Calculated properties

According to r²SCAN, In₂Ag₂SeSTe₂ (space group #160) (2 + 2 superlattice) has a formation energy of -0.34 eV atom⁻¹.
At the HSE level, Bi₂HgZnSr₂Na₂ (space group #115) (2 + 2 superlattice) shows a volume per atom of 30.6 A^3/atom.
According to SCAN+rVV10, NbZrC (space group #164) (4 + 4 superlattice) has a N(E) within ~0.4 eV of E_F of 0.653 states/eV per atom.
According to LDA (VWN), IrFeRh₆ (space group #187) (1 + 1 superlattice) has a N(E) within ~0.4 eV of E_F of 1.282 states/eV per atom, a spin polarisation in the vicinity of the Fermi level of 11.55 % and a largest atomic spin magnetic moment of 2.921 μ_B.
At the rev-vdW-DF2 level, MoO₂ (space group #160) shows a volume per atom of 11.4 A^3/atom. In experiments on MoO2 (P21/c), the volume is 10.96 Å³/atom (diffraction).
According to OFR2, Ni₃Fe₂Ca (space group #191) (remark: doubtful: it includes the strain energy of another functional's geometry) has a formation energy of -0.04 eV atom⁻¹.
At the MACE-MPA-0 (machine-learned potential) level, GaAuCu₂Se₄ (space group #121) shows a formation energy of -0.26 eV atom⁻¹.
According to r²SCAN, C54 TiSi2 (space group Fddd) has a volume per atom of 14.0 A^3/atom. Measurements on it find a volume of 14.14 Å³/atom (diffraction).